r²SCAN+D3(BJ) predicts that Pt3Cu2 (R-3m) (at 16 GPa) (remark: doubtful: the average over energy may be far from the value at the Fermi level itself, and can even change the other way) has a DOS near EF (about ±0.2 eV) of 0.711 states/eV per atom. SG4 predicts that W3SiGe5 (C2, No. 5) (+5.4% shear strain between [001] and [010]) (remark: without LO-TO splitting) has a highest-frequency Γ mode without LO–TO splitting of 359 1/cm. PET-MAD-S 1.6 (machine-learned potential) predicts that ScAgS2 (P-421m) has a cell volume per atom of 19 Å³ per atom. DFT (r2SCAN) gives Sc2Si2O7 (P21/c, No. 14) an average of the 6 shortest interatomic distances from the Sc site of 2.128 Å. rev-vdW-DF2 predicts that Ti2S3Te (Pmn21, No. 31) has a DOS near EF (about ±0.4 eV) of 0.395 states/eV per atom. PET-OMat-S (machine-learned potential) predicts that CoPtSi4 (P4/mmm, No. 123) has a largest normal-mode wavenumber at the simulation cell's Brillouin-zone center of 410.9 1/cm. WC gives LiCu3TiTe4 (P-43m, No. 215) a direction-averaged hole mass mh (harmonic mean) of 0.447 m_0, a C11 of 74.66 GPa and a C12 of 42.66 GPa. DFT (PBEsol) gives Ba2Sb2O7 (C2/m) (remark: without LO-TO splitting) a highest-frequency Γ mode without LO–TO splitting of 767 1/cm. r²SCAN+D4 predicts that MgIn3Ga2O8 (Imm2, No. 44) has a DOS near EF (about ±0.4 eV) of 0.093 states/eV per atom and an excess enthalpy over a mechanical mixture of F-43m MgGa5O8 and F-43m MgIn5O8 of 18.09 meV atom⁻¹. DFT (PBEsol) predicts that CuAl2PSe2 (I-4m2) has a compression modulus of 78 GPa. r²SCAN+rVV10 predicts that GaS (R-3m) has a softest optical mode frequency at q = 0 (negative if unstable) of 83.90 1/cm, a κl,avg (300 K) of 23.04 W/(m·K), an in-plane (⊥ c) lattice thermal conductivity at 300 K of 33.36 W/(m·K), a lattice thermal conductivity parallel to c (300 K) of 2.398 W/(m·K) and an average lattice thermal conductivity of the isotopically pure crystal at 300 K of 24.30 W/(m·K). Experiment gives GaS (P63/mmc) a thermal conductivity of 10 W/(m K) (single crystal, in the basal plane, 295 K, steady-state heat flow). DFT (PBEsol) gives BaCa8AsP5 (P1, No. 1) a one-third of the trace of the high-frequency dielectric tensor of 7.401 and an isotropically averaged refractive index n(λ → ∞) of 2.720.